Calculated properties

Task: estimate the PET-OMAD-S (machine-learned potential) result for ditantalum silicide (I4/mcm, No. 140) (+3% biaxial strain in the (001) plane, other dimensions held) (remark: without LO-TO splitting).
Answer: highest zone-center phonon frequency 393 cm-1

Q: What does rVV10 give for MoSTe (Cm) (-1.5% uniaxial strain along [010]) (remark: without LO-TO splitting)?
A: The highest zone-center phonon frequency is 388 cm-1.

Task: estimate the MACE-MPA-0 (machine-learned potential) result for the Pt-Pd-Li-Au compound Pt4Pd6LiAu (I4/mmm, No. 139) (remark: without LO-TO splitting).
Answer: highest zone-center phonon frequency 300 cm-1

Q: What does HSE06 give for the Zr-Co compound Zr5Co (P4/mmm, No. 123) (remark: without LO-TO splitting)?
A: The highest zone-center phonon frequency is 211 cm-1.

Task: estimate the r²SCAN+D3(BJ) result for GaCl2Br (C2/m, No. 12) (at 1.5 GPa) (remark: without LO-TO splitting).
Answer: highest zone-center phonon frequency 439 cm-1

Task: estimate the PBEsol result for Zn2GeSiSbP3 (P1, No. 1) (on the lattice of Zn2SnSiSbP3) (remark: without LO-TO splitting).
Answer: highest zone-center phonon frequency 418 cm-1

Task: estimate the SevenNet-l3i5 (machine-learned potential) result for Sn5S3Te2 (C2/m, No. 12) (remark: without LO-TO splitting).
Answer: highest zone-center phonon frequency 171 cm-1

Task: estimate the PBEsol result for KTlGeCl6 (F-43m) (on the lattice of CsKGeCl6) (remark: without LO-TO splitting).
Answer: highest zone-center phonon frequency 303 cm-1

Q: What does PBEsol give for PbCd3S4 (Cm) (remark: without LO-TO splitting)?
A: The highest zone-center phonon frequency is 308 cm-1.

Q: What does PBEsol give for strontium zirconium lead oxide (Sr4Zr3PbO12) (Im-3m, No. 229) (on the lattice of Ba4Zr3PbO12) (remark: without LO-TO splitting)?
A: The highest zone-center phonon frequency is 765 cm-1.

Q: What does PBEsol give for La3O4Cl (P4/mmm, No. 123) (remark: without LO-TO splitting)?
A: The highest zone-center phonon frequency is 522 cm-1.

Task: estimate the PET-OMAD-S (machine-learned potential) result for AlIn4PAs4 (Imm2, No. 44) (+3% uniaxial strain along [100]) (remark: without LO-TO splitting).
Answer: highest zone-center phonon frequency 334 cm-1

Task: estimate the vdW-DF2 result for indium gallium arsenide (In4GaAs5) (Imm2, No. 44) (remark: without LO-TO splitting).
Answer: highest zone-center phonon frequency 207 cm-1
Measurements on In0.8Ga0.2As (alloy, F-43m) find a highest zone-centre phonon of 250 cm⁻¹ (far-infrared reflectivity).

Task: estimate the SevenNet-l3i5 (machine-learned potential) result for cubic yttria (remark: without LO-TO splitting).
Answer: highest zone-center phonon frequency 567 cm-1
As measured, Y2O3 (Ia-3) has a highest zone-centre phonon of 592 cm⁻¹ (powder, Raman).

Q: What does PBEsol give for ZrIr2Li (P4/mmm) (remark: without LO-TO splitting)?
A: The highest zone-center phonon frequency is 471 cm-1.

Task: estimate the PET-MAD-S 1.6 (machine-learned potential) result for francium silver chloride (Fr2Ag3Cl5) (C2/m, No. 12) (remark: without LO-TO splitting).
Answer: highest zone-center phonon frequency 207 cm-1